First-principles data

B3LYP gives CsCl-type AgSc a ΔEf of -0.30 eV atom⁻¹. As measured, it has a formation enthalpy of -52.5 kJ/mol.
r2SCAN0 predicts that chalcopyrite CdSnP2 (I-42d) has a ΔEf of -0.20 eV atom⁻¹. In experiments on it, the formation enthalpy is -89.8 kJ/mol.
r2SCANh predicts that rock-salt EuS has a ΔEf of -2.47 eV atom⁻¹. When it is measured, the formation enthalpy is -443.5 kJ/mol.
r2SCAN gives BiPS4 (Ibca) a ΔEf of -0.37 eV atom⁻¹.
PET-MAD (a learned potential that was trained on r2SCAN), at its own relaxed structure and not DFT's gives L21 InPd2Ti a ΔEf of -0.61 eV atom⁻¹.
BEEF-vdW gives cubic AlN (F-43m) a ΔEf of -1.36 eV atom⁻¹. Measurements on AlN (hexagonal, P63mc) find a formation enthalpy of -318 kJ/mol (298 K).
PET-OMat (a learned potential that was trained on PBE), at its own relaxed structure and not DFT's gives CuAu-I-type MnPt a ΔEf of -0.34 eV atom⁻¹.
r2SCAN0 predicts that post-perovskite CaIrO3 has a ΔEf of -1.92 eV atom⁻¹.